Crystal; Space group; System; Theory; Volume [Å³ per atom]; measured
TiV3C3; R3m; +1.5% biaxial strain in the (0001) plane; CHGNet 0.3.0 (machine-learned potential); 10.4; -
Hf3Co2Ni2Si5; Pmm2, orthorhombic; at 4 GPa; r2SCAN; 14.8; -
α-cristobalite GeO2; -; -1% uniaxial strain along [100]; r2SCAN; 14.6; unstrained GeO2 (P42/mnm): volume = 9.22 Å³/atom (diffraction)
AuPd2CuSn2; P3m1, trigonal; +0.5% uniaxial strain along [1-100]; PBEsol; 16.7; -
LaPdPtGe2; F222, orthorhombic; F222 order; PBEsol; 19.0; -
CsLaTe2; P6_3/mmc, hexagonal; -; PBEsol; 41.6; -
Y2ScZn6Al6; Fmmm, orthorhombic; -2.4% uniaxial strain along [001]; r2SCAN+rVV10; 17.4; -
Cu4ZnCdSn2S8; C2, monoclinic; -1% biaxial strain in the (001) plane; PBEsol; 19.9; -
Cs3AlF6; I4/mmm; -; r2SCAN; 20.1; Cs3AlF6 (Fm-3m): volume = 20.26 Å³/atom (diffraction)
inverse spinel Mg2TiO4; Imma, orthorhombic; -3% biaxial strain in the (010) plane; PBEsol; 10.3; -
Hf2SnGeO8; Cmmm, orthorhombic; -; SG4; 11.6; -
C6H3Cl3; C2/c, monoclinic; -; PET-OMAD-S+D3(BJ) (machine-learned potential); 13.8; -
C4H4N8O2; P2_1/c, monoclinic; at 1.5 GPa; rVV10; 9.3; C4H4N8O2 (P21/c) at ambient pressure: volume = 10.03 Å³/atom (153 K, diffraction)
CsHgNO3Cl2; P6_3/mmc, hexagonal; -; PBEsol; 21.7; -
Zr3TeS5; P31m, trigonal; -; PET-OMAD-S+D3(BJ) (machine-learned potential); 21.9; -
VNi2Ga; P4/mmm; -; MS2; 11.6; VNi2Ga (Fm-3m): volume = 12.23 Å³/atom (diffraction)
Pb2SnSSe2; P-3m1; -; PET-MAD-S 1.6 (machine-learned potential); 28.0; -
Sr2TiSnO6; Fm-3m, cubic; -; r2SCAN; 12.6; -
La2Ir3CuZn4; P-4m2; -; PBEsol; 17.9; -
BaCa3Rh6Cu2; R3m, rhombohedral; -2.4% uniaxial strain along [0001]; r2SCAN; 17.7; -
Fe5Co2Pt; R3m, rhombohedral; -; r2SCAN; 12.2; -
BeMgO2; I-42d, tetragonal; -; BEEF-vdW; 9.4; -
V2WO8; P1, triclinic; P1 order with 75% unlike pairs; r2SCAN; 12.7; -
anosovite-type Ta3N5; -; -; r2SCAN; 12.8; volume = 12.73 Å³/atom (diffraction)